Compound	Symmetry	experiment	Theory	Remark	Computed band gap [eV]
Ca2PdZrO6	P2_1, no. 4	-	r²SCAN	-	1.40
Bi2O3	Pnma, no. 62	Bi2O3 (α, monoclinic, P21/c): band gap 2.8 eV	DD-r2SCANH with spin-orbit coupling	-	1.97
HfMn2C2	R-3m, no. 166	-	r²SCAN	-	0.00
Cs2AuSn	I-42m	-	HSE	-	1.04
Sr2ZnSeO6	Fm-3m, no. 225	-	r²SCAN	-	0.73
Pd2Au3	P4/mmm, no. 123	-	r²SCAN	-	0.00
ScSi	Pmma, no. 51	ScSi (Cmcm): band gap 0 eV (metallic, no gap)	r²SCAN	-	0.00
Bi4Fe2O9	P1	-	HSE	-	2.90
MgSiO3	Pmma, no. 51	MgSiO3 (enstatite, Pbca): band gap 8.8 eV (300 K, normal-incidence specular reflectance)	HSE	-	5.83
Sr3Ca2O5	P21/m	-	r²SCAN	-	3.88
YInN2	Fd-3m, no. 227	-	r²SCAN	-	1.75
RuSi2O6	C2/c, no. 15	-	r²SCAN	-	0.57
CuMgNiCoSe4	P2_1/m, no. 11	-	r2SCAN+rVV10	-	0.00
Cu2ZnO2	P4_12_12, no. 92	-	r²SCAN	-	0.72
MgFeGe	P4/nmm, no. 129	-	r²SCAN	-	0.00
TiNbNi2	R3m, no. 160	-	r²SCAN	-	0.00
ZrTa2C2	Fddd, no. 70	-	r²SCAN	-	0.00
Mn2SnSiO6	I-42d, no. 122	-	r2SCAN+U+rVV10	-	1.73
SrMnSiO5	P6_3/mmc, no. 194	-	r2SCAN+U	-	2.31
BiOF	I4_1md, no. 109	BiOF (P4/nmm): band gap 3.64 eV (optical gap)	r²SCAN	-	2.92
HfP	P63/mmc	-	r2SCAN+rVV10	-	0.00
YReNSeF2	P-1	-	r2SCAN+rVV10	-	1.36
SrSmCrRuO6	P2_1, no. 4	-	HSE	4f levels left out	1.18
Ca3Ru	R-3m, no. 166	-	r²SCAN	-	0.00
CaBe5P4	P2/m, no. 10	-	HSE	-	1.13
HgAs2O6	P-31m	-	HSE	-	2.64
Li2Ca2NdYF12	P3	-	r2SCAN0	4f levels left out	11.72
infinite-layer SrCuO2	P4/mmm	SrCuO2 (phase not stated): optical gap 1.8 eV (charge-transfer gap)	HSE	-	2.15
Sr3Fe2B4C4AsP	Aea2, no. 41	-	GGA-PBEsol	-	0.00
Pb3CdZn2O6(OH)6	Pnc2, no. 30	-	HSE	-	1.57
YTiNbMo2O12	Cm, no. 8	-	HSE	-	3.86
Ca5Zr3Ge6SiTeO28	Pm	-	r²SCAN	-	3.47